Calculated properties

beryllium sulfate (R32) | r²SCAN+rVV10 | mean atomic volume: 14.9 Å3/atom [experiment: BeSO4 (I-4): volume = 11.59 Å³/atom (diffraction)]
Ti6InGa (Cmmm) | r2SCAN | mean atomic volume: 17.3 Å3/atom